orthorhombic scandium tantalate (ScTaO₄) (space group Cmmm), uniaxial strain ε = +2% along [010]
functional: DFT-PBEsol
energy relative to the unstrained structure: 3.644 meV per atom
tension-positive uniaxial stress: 5.143 GPa

cubic Na₃AuTe₂ (space group I4₁32)
functional: DFT-PBEsol
V/N: 30 A^3/atom

delafossite copper aluminum oxide (space group R3̄m)
functional: DFT-HSE06
conduction-band effective mass: 0.68 m_0

trigonal CaTiN₂ (space group P3m1)
functional: DFT-PBEsol
directionally averaged hole effective mass (harmonic mean): 0.693 m_0

ZnP2 (space group R3m), +0.5% biaxial strain in the (11-20) plane
functional: PET-OMAD-S (machine-learned potential)
V/N: 16 A^3/atom
experiment: unstrained ZnP2 (P41212): volume = 19.99 Å³/atom (diffraction)

rhombohedral MgMn₂SnO₆ (space group R3)
functional: DFT-PBEsol
net magnetic moment μ: 0.8 μB/atom

orthorhombic BaRuN₃ (space group Pmc2₁)
functional: DFT-HSE06
DOS within ~0.2 eV of EF: 0.157 states/eV per atom

monoclinic ordered Hf₀.₂₅Ti₀.₇₅Si₀.₅Ge₀.₅ (space group Pm)
functional: DFT-r2SCAN
DOS within ~0.2 eV of EF: 0.279 states/eV per atom

In3GaSe4 (space group R3m), +2% biaxial strain in the (0001) plane
functional: r2SCAN-L
computed minimum vertical band gap: 0.429 eV

rhombohedral ordered PbHf₀.₆Ti₀.₄O₃ (space group R3m)
functional: DFT-r2SCAN
V/N: 14 A^3/atom

trigonal ScGeIO₆ (space group P312)
functional: M05
remark: doubtful: the cell's symmetry or starting geometry may have kept it from a lower structure
computed energy gap: 3.7 eV

monoclinic Sn₃PtS₆Se₂ (space group C2/m)
functional: r2SCAN+rVV10
lattice parameter along the a axis: 24.12 Å
cell parameter along the b axis: 3.677 Å
unit cell dimension c: 6.353 Å
volumetric mass density: 5.507 g/cc
mean nearest-neighbour distance: 2.519 Å
lattice parameter β (conventional cell): 105.2 deg

trigonal In₅GaN₃As₃ (space group P3m1), at 5 GPa
functional: rev-vdW-DF2
computed energy gap: 0.0 eV

rhombohedral Pd₄B (space group R3̄m)
functional: DFT-r2SCAN
V/N: 14 A^3/atom

tetragonal UAuSb₂ (space group P4/nmm)
functional: DFT-HSE06
computed energy gap: 0.0 eV

monoclinic ordered Hf₀.₅Zr₀.₂₅Ti₀.₂₅Se₂ (space group P2)
functional: rev-vdW-DF2
V/N: 24 A^3/atom

tetragonal ordered Zr₀.₇₅Ti₀.₂₅PtPd₂ (space group I4/mmm)
functional: DFT-PBEsol
V/N: 15 A^3/atom

tetragonal ordered In₀.₂₅Ga₀.₅Al₀.₂₅Sb (space group I4̄)
functional: DFT-r2SCAN
bulk modulus: 52 GPa

triclinic HgIn₂PbI₃Cl (space group P1), P1 configuration, 40% heteroatomic pairs
functional: MACE-MPA-0 (machine-learned potential)
bulk modulus: 8 GPa

rhombohedral Zr₂WTi₂C₅ (space group R3̄m)
functional: r2SCAN+SOC
remark: doubtful: it includes the strain energy of another functional's geometry
E_form: -0.8 eV atom⁻¹

orthorhombic SrSn₂Te₃ (space group Immm)
functional: DFT-PBEsol
remark: without LO-TO splitting
highest phonon wavenumber at q = 0 (without LO–TO splitting): 158 cm-1

La5Ag2Sn (space group I4/mcm)
functional: DFT (LDA)
computed energy gap: 0.0 eV

rhombohedral CuCrTe₂ (space group R3̄m)
functional: DFT-HSE06
remark: doubtful
computed energy gap: 0.2 eV

trigonal Co₈NiAg (space group P3m1), +2% equibiaxial strain in (112̄0)
functional: DFT-r2SCAN
DOS within ~0.2 eV of EF: 0.614 states/eV per atom
near-EF spin polarization: -58.18 %
max. atomic spin moment ms: 1.872 μB

orthorhombic Zr₄TiRuN₆ (space group Amm2)
functional: DFT-r2SCAN
E_form: -1.4 eV atom⁻¹

hexagonal Mg₂ZnBN₃ (space group P6₃/mmc), -0.75% equibiaxial strain in (0001)
functional: GLLB-SC
conduction-band effective mass: 0.26 m_0

monoclinic ordered Mg₀.₄Cd₀.₄Zn₀.₂Se (space group Cm)
functional: DFT-r2SCAN
conduction-band effective mass: 0.16 m_0

rhombohedral PtNi₂Te₃Se₃ (space group R3), cell parameters taken from PtPd₂Te₃Se₃
functional: DFT (LDA)
DOS within ~0.2 eV of EF: 0.448 states/eV per atom

trigonal HfMnTe₄ (space group P3̄m1)
functional: r2SCAN+rVV10
E_form: -0.7 eV atom⁻¹

La3O (space group R-3c)
functional: DFT-r2SCAN
DOS within ~0.2 eV of EF: 1.232 states/eV per atom

orthorhombic ordered Sr₂InZn₃Sn₁.₅Ge₂.₅ (space group Fmm2), -1.5% equibiaxial strain in (001)
functional: DFT-PBEsol
energy relative to the unstrained structure: 3.823 meV per atom
mean in-plane stress σ∥ (positive = tensile): -1.879 GPa

RuO4 (space group C2/c), at 1.5 GPa
functional: ωB97X
computed energy gap: 8.6 eV